DFT results

* orthorhombic PtFe6Mn in Pmm2: DFT (PBEsol) DOS within ~0.4 eV of EF 1.045 states/eV per atom, near-EF spin polarization 11.27 %, maximum atom-resolved spin moment 2.652 μB
* MoSi2-type AlAu2: r2SCAN+SOC enthalpy of formation -0.33 eV per atom [lab value: AlAu2 (phase not stated): formation enthalpy -25 kcal/mol (298 K)]
* Sc2SeSF2 in P21/m, 2 + 2 superlattice: DFT (r2SCAN) enthalpy of formation -2.94 eV per atom
* NbTaCSe2, sheet, two layers, parallel, Se over Nb: rev-vdW-DF2 (remark: doubtful) work function Φ 5.20 eV
* monoclinic Pd2Pt2Mo in C2/m: DFT (PBEsol) DOS within ~0.4 eV of EF 0.812 states/eV per atom
* tetragonal ZnAuMg2Ba in I4mm: HSEsol+SOC DOS within ~0.4 eV of EF 0.567 states/eV per atom
* tetragonal TiScGe in P4/nmm: DFT (LDA) (remark: doubtful: it includes the strain energy of another functional's geometry) enthalpy of formation -0.79 eV per atom
* monoclinic Au2TiSc in P2/m, 2 + 2 superlattice: DFT (PBEsol) volume per atom 17.6 Å³ per atom
* Ti3Te2Se in R32: PBEsol+DMFT largest paramagnetic-state d-shell local moment at long times 0.127 μB, max. instantaneous d moment 1.676 μB, mass enhancement m*/m 1.262
* ZrScAl in P3m1, 2 + 2 superlattice: MACE-MPA-0 (machine-learned potential) ΘD (elastic) 414.9 K
* δ′-NbN in P63/mmc: DFT (r2SCAN) DOS within ~0.4 eV of EF 0.193 states/eV per atom
* Ba2HFI2 in P-4m2, 1 + 1 superlattice: DFT (r2SCAN) density 5.213 g/cc, ⟨dNN⟩ 2.995 Å, lattice parameter a 4.708 Å, unit-cell parameter c 7.882 Å, average distance from F to its 4 nearest neighbors 2.704 Å, average distance from H to its 4 nearest neighbors 2.704 Å
* Mg2Zn2SSe3 in Fmm2, 1 + 1 superlattice: DFT (r2SCAN) volume per atom 23.5 Å³ per atom
* orthorhombic ordered ZnTe0.25S0.25Se0.5 in P222_1, 2 + 2 superlattice: DFT (PBEsol) enthalpy of formation -0.61 eV per atom
* Y2Ir3Ga in R-3m: DFT (r2SCAN) volume per atom 17.8 Å³ per atom
* orthorhombic AlNi2B2 in Cmmm: DFT (PBEsol) volume per atom 9.1 Å³ per atom
* monoclinic ordered Ta0.5Nb0.5As0.5P0.5 in Pm, 2 + 2 superlattice: PET-MAD-S 1.6 (machine-learned potential) volume per atom 16.6 Å³ per atom
* hexagonal manganese selenide in P6_3/mmc: DFT (LDA) (remark: not the ground state) DOS within ~0.4 eV of EF 0.994 states/eV per atom, near-EF spin polarization -28.37 %, maximum atom-resolved spin moment 3.323 μB
* tetragonal ordered V3Al0.5Ga0.5 in P-4m2, 2 + 2 superlattice: DFT (PBEsol) volume per atom 13.4 Å³ per atom
* orthorhombic SnTiS4 in P222_1, 2 + 2 superlattice: PET-OMat-S (machine-learned potential) volume per atom 28.8 Å³ per atom
* orthorhombic Ru2MoTaSi2 in Pmm2, 1 + 1 superlattice: DFT (r2SCAN) density 10.35 g/cc, ⟨dNN⟩ 2.521 Å, lattice parameter a 2.851 Å, b 4.170 Å, unit-cell parameter c 7.221 Å, average distance from Mo to its 14 nearest neighbors 2.795 Å
* orthorhombic Mo3Ta in Immm: DFT (PBEsol) volume per atom 15.8 Å³ per atom
* WC-type molybdenum mononitride: TPSS volume per atom 10.2 Å³ per atom [lab value: MoN (P63mc): volume 10.01 Å³/atom (diffraction)]
* orthorhombic ordered Cu2GeSe1.5S1.5 in Pmm2, 1 + 1 superlattice: DFT (r2SCAN) DOS within ~0.4 eV of EF 0.153 states/eV per atom